{"compound": "rhombohedral BaTiO3", "space_group": "R3m, rhombohedral", "experiment": "a = 5.654, c = 6.954 Å (diffraction); BaTiO3 (phase II): density 6.02 g/cm³ (calculated density, as from X-ray cell)", "method": "DFT (PBE)", "lattice constant a [Å]": 5.748, "lattice constant c [Å]": 7.097, "density [g/cm³]": 5.720, "mean distance to the nearest neighbour [Å]": 2.058, "shortest distance from O to its first shell of neighbours [Å]": 1.872, "longest distance from O to its first shell of neighbours [Å]": 1.872}
{"compound": "SnPb2Ge3", "space_group": "I-4m2", "system": "+0.75% biaxial strain in the (001) plane", "method": "DFT (PBE)", "lattice constant a [Å]": 4.531, "lattice constant c [Å]": 19.00, "density [g/cm³]": 6.393, "mean distance to the nearest neighbour [Å]": 2.754, "shortest distance from Pb to its first shell of neighbours [Å]": 2.782, "longest distance from Pb to its first shell of neighbours [Å]": 2.786}
{"compound": "TiSiC2", "space_group": "P3m1, trigonal", "system": "-0.8% uniaxial deformation along [11-20]", "method": "DFT (PBEsol)", "lattice constant a [Å]": 3.186, "lattice constant c [Å]": 15.88, "density [g/cm³]": 3.587, "mean distance to the nearest neighbour [Å]": 1.935, "shortest distance from Ti to its first shell of neighbours [Å]": 1.978, "longest distance from Ti to its first shell of neighbours [Å]": 2.071}
{"compound": "orthorhombic PdSn", "system": "under biaxial strain of -0.5% in the (010) plane", "experiment": "PdSn (oP8, Pnma): a = 6.13 Å (on the paper's own axes)", "method": "DFT (PBEsol)", "lattice constant a [Å]": 6.095, "lattice constant b [Å]": 3.966, "lattice constant c [Å]": 6.258, "density [g/cm³]": 9.885, "mean distance to the nearest neighbour [Å]": 2.658, "shortest distance from Sn to its first shell of neighbours [Å]": 2.658}
{"compound": "LiMgFeF6", "space_group": "P-31c, trigonal", "method": "PBE+U", "lattice constant a [Å]": 5.029, "lattice constant c [Å]": 9.020}
{"compound": "Hg2SSe", "space_group": "P3m1, trigonal", "system": "under biaxial strain of +1.2% in the (0001) plane", "method": "DFT (PBE)", "lattice constant a [Å]": 4.380, "lattice constant c [Å]": 21.05, "density [g/cm³]": 7.299, "mean distance to the nearest neighbour [Å]": 2.641, "shortest distance from Hg to its first shell of neighbours [Å]": 2.597, "longest distance from Hg to its first shell of neighbours [Å]": 2.722}
{"compound": "AuAgO8Br2", "space_group": "R3m, rhombohedral", "method": "PBE+D3(BJ)", "lattice constant a [Å]": 6.417, "lattice constant c [Å]": 26.30, "density [g/cm³]": 3.148, "mean distance to the nearest neighbour [Å]": 1.764, "shortest distance from O to its first shell of neighbours [Å]": 1.639, "longest distance from O to its first shell of neighbours [Å]": 1.749}
{"compound": "PbSi7C4Ge4", "space_group": "P3m1, trigonal", "method": "DFT (PBEsol)", "lattice constant a [Å]": 3.265, "lattice constant c [Å]": 26.79, "density [g/cm³]": 4.985, "mean distance to the nearest neighbour [Å]": 2.096, "shortest distance from Pb to its first shell of neighbours [Å]": 3.017, "longest distance from Pb to its first shell of neighbours [Å]": 3.265}
{"compound": "Ge3Si", "space_group": "C2/m, monoclinic", "system": "+2% uniaxial deformation along [001]", "method": "DFT-LDA", "lattice constant a [Å]": 12.99, "lattice constant b [Å]": 3.914, "lattice constant c [Å]": 6.942, "density [g/cm³]": 4.698, "mean distance to the nearest neighbour [Å]": 2.402, "shortest distance from Si to its first shell of neighbours [Å]": 2.374}
{"compound": "Co2Ag2Al3", "space_group": "Cm, monoclinic", "system": "+2% uniaxial deformation along [001]", "method": "DFT (PBE)", "lattice constant a [Å]": 11.40, "lattice constant b [Å]": 2.840, "lattice constant c [Å]": 6.947, "density [g/cm³]": 6.633, "mean distance to the nearest neighbour [Å]": 2.493, "shortest distance from Ag to its first shell of neighbours [Å]": 2.593}
{"compound": "cuprite Cu2O", "experiment": "a = 4.27 Å (cuprite, 299 K), density 6 g/cm³ (cubic)", "method": "DFT (PBEsol)", "lattice constant a [Å]": 4.249, "density [g/cm³]": 6.196, "mean distance to the nearest neighbour [Å]": 1.840, "shortest distance from O to its first shell of neighbours [Å]": 1.840, "longest distance from O to its first shell of neighbours [Å]": 1.840}
{"compound": "W2Mo2S3Se5", "space_group": "Pm, monoclinic", "system": "under biaxial strain of +1.2% in the (001) plane", "method": "PBE+D3(BJ)", "lattice constant a [Å]": 5.656, "lattice constant b [Å]": 3.270, "lattice constant c [Å]": 12.51, "density [g/cm³]": 7.540, "mean distance to the nearest neighbour [Å]": 2.463, "shortest distance from W to its first shell of neighbours [Å]": 2.406}